DFT results

Within DFT (PBEsol), CaGeN [P4/nmm] is found to have a D(E) averaged from about 0.4 eV below to about 0.4 eV above E_F of 0.169 states/eV per atom.
Within HSE06 hybrid DFT, a V3Mo3Si2(10-10) slab [R32, rhombohedral] (slab thickness = 7.8 Å) is found to have a calculated E_gap of 0.0 eV.
Within HSE06 hybrid DFT, Ti3FeAl3Si2 [P-62m] is found to have a D(E) averaged from about 0.4 eV below to about 0.4 eV above E_F of 0.445 states/eV per atom.
Within CHGNet 0.3.0 (machine-learned potential), NbAl8 [R3m, rhombohedral] (distant pair) (remark: doubtful: the cell, or its vacuum, may be too small for this result) is found to have a pair interaction energy E_int (negative values indicate attraction) of 0.393 eV.
a SrLa2S2F4(100) slab [I4/mmm, tetragonal] (slab thickness = 8.0 Å) was studied in HISS, where its valence band maximum below the vacuum level equals 5.9 eV.
W4Mo3C7 [P-6m2, hexagonal] was studied in DFT (PBEsol), where its formation energy equals -0.2 eV atom⁻¹.
a Sm2CN2O2(11-20) slab [P-3m1, trigonal] (slab thickness = 9.5 Å) was studied in DFT (PBEsol) (remark: doubtful), where its D(E) averaged from about 0.2 eV below to about 0.2 eV above E_F equals 1.886 states/eV per atom and its spin polarization near E_F equals 100 %.
Within HSE06 hybrid DFT, Br_Te (site 1 of 2) in Y8GeP3Te4 [R-3m, rhombohedral] (site fraction 1/8) is found to have a D(E) averaged from about 0.4 eV below to about 0.4 eV above E_F of 0.296 states/eV per atom.
Within DFT (PBEsol), MgLaCu2Ga2 [P-3m1, trigonal] (remark: without LO-TO splitting) is found to have a highest Γ-point phonon frequency of 259 cm⁻¹.
Within DD-r²SCANH, Ba2ZrTiO6 [Fm-3m, cubic] is found to have a calculated maximum gap around the Fermi energy of 4.453 eV and a calculated gap between the highest occupied and lowest unoccupied levels of 4.453 eV. Experiment gives Ba2ZrTiO6 (alloy, Pm-3m) a band gap of 3.3 eV (diffuse reflectance).
Within r2SCAN meta-GGA, CoPt3Cu4 [C2, monoclinic] is found to have a V/N of 13 Å3/atom.
Within HSE06 hybrid DFT, I_Te in Sc6RuTe2 [P31m, trigonal] (site fraction 1/6) is found to have a D(E) averaged from about 0.4 eV below to about 0.4 eV above E_F of 0.650 states/eV per atom.
Within HISS+SOC, Te_S (q = 0) (next to 1 Sn and 2 Te) in a sheet of SnTeS4 (36-atom host supercell) is found to have a calculated maximum gap around the Fermi energy of 1.499 eV and a calculated gap between the highest occupied and lowest unoccupied levels of 1.499 eV.
Within r²SCAN+D3(BJ)+SOC, a sheet of SnPt3S2Se6 [Pm] (2 layers) is found to have a calculated smallest valence-to-conduction band gap at the same k-point of 1.181 eV.
S_Pb (q = 0) (site 1 of 4) in Pb4Sn3S5Se2 [Cm, monoclinic] (42-site supercell, all Δμ = 0 relative to the elemental phases) was studied in PET-MAD-S 1.6 (machine-learned potential), where its ΔE_f equals 1.6 eV.
Mn_Cr in Cr2Rh [Fd-3m, cubic] (site fraction 1/16) was studied in HSE06 hybrid DFT, where its energy of substitution equals 1.0 eV.